AlAg5Sc2 (R-3m) (using the La2Ag5Al cell parameters) was studied in PW91, where its calculated energy gap equals 0.00 eV.

Sn2ZnMgO6 (R3) was studied in PBE, where its calculated energy gap equals 2.04 eV.

Within PBE, PtNbSi (F-43m) is found to have a calculated energy gap of 0.00 eV.

As measured, unstrained GeBi4Te7 (P-3m1) has a band gap of 0.21 eV (electrical resistivity). Within rev-vdW-DF2, GeBi4Te7 (P-3m1) (+1% biaxial strain parallel to (0001)) is found to have a calculated energy gap of 0.34 eV.

Within PBE, Pb2F2ClBr (P4mm) (-3% uniaxial strain along [100]) is found to have a calculated energy gap of 3.05 eV.

When unstrained ZrO2 (phase not stated) is measured, the band gap is 5.8 eV (indirect). Within GW (G0W0@PBE), anatase-type ZrO2 (-1.5% biaxial strain parallel to (001)) is found to have a calculated energy gap of 5.87 eV.

In experiments on Zn3CdO4 (alloy, P63mc), the band gap is 2.46 eV (film, near-band-edge luminescence). Within r2SCAN, Zn3CdO4 (Pm) (-1.5% biaxial strain parallel to (001)) is found to have a calculated energy gap of 0.71 eV.

Experiment gives unstrained Ge2SSe (alloy, Pnma) a band gap of 1.28 eV (optical absorption). Within LDA (VWN), Ge2SSe (Pmn21) (under uniaxial strain of -1.5% in the [100] direction) is found to have a calculated energy gap of 0.72 eV.

In experiments on unstrained GaInP2 (R3m), the band gap is 1.8 eV (spontaneously ordered sample, approximate value). Within HSE06@PBE, CuPt-type GaInP2 (+1.5% biaxial strain parallel to (0001)) is found to have a calculated energy gap of 1.09 eV.

Within SCAN, NbSi3C4 (P3m1) is found to have a calculated energy gap of 0.00 eV.

LaAgO2 (I41/amd) (using the AgNdO2 cell parameters) was studied in HSE03, where its calculated energy gap equals 1.31 eV.

Within r2SCAN, Nb4TaN5 (P-6m2) (-1.2% biaxial strain parallel to (11-20)) is found to have a calculated energy gap of 0.00 eV.

Experiment gives SnO2 (P42/mnm) a band gap of 3.7 eV (n-type). Within PBE+D3, SnO2 (P63mc) is found to have a calculated energy gap of 1.03 eV.

Within PBEsol, Hf3SnPb2O9 (P4/mmm) is found to have a calculated energy gap of 2.09 eV.

Ge2CO6 (C2) (using the Si2CO6 cell parameters) was studied in PBE0@PBE, where its calculated energy gap equals 6.79 eV.

SnPtPdAu (F-43m) (using the AuCuPtSn cell parameters) was studied in LDA, where its calculated energy gap equals 0.00 eV.

AgTlTe (Pnma) (+1.6% biaxial strain in the (001) plane, other dimensions held) was studied in HSE06@PBE, where its calculated energy gap equals 1.18 eV.

antifluorite K2O was studied in HSE06, where its calculated energy gap equals 3.20 eV.

When unstrained RbF (Fm-3m) is measured, the band gap is 10.4 eV. RbF (Fm-3m) (using the CsF cell parameters) was studied in SCAN, where its calculated energy gap equals 5.56 eV.

Within PBEsol, HfZrRuN3 (P21/m) is found to have a calculated energy gap of 0.00 eV.

MgCdTe2 (R3m) (-2% biaxial strain in the (0001) plane) was studied in HSE06@PBE, where its calculated energy gap equals 2.13 eV.

Within LDA, Ni3Cu3Sn2 (R3m) (at 4.5 GPa) is found to have a calculated energy gap of 0.00 eV.

Within r2SCAN+rVV10, ScBiO3 (R3m) is found to have a calculated energy gap of 3.20 eV.

A two-dimensional (2D) nanosheet of PtZrS4 (uniaxially strained in-plane by +2%, normal to a shortest lattice vector, remaining dimensions unchanged) was studied in LDA, where its calculated energy gap equals 0.71 eV.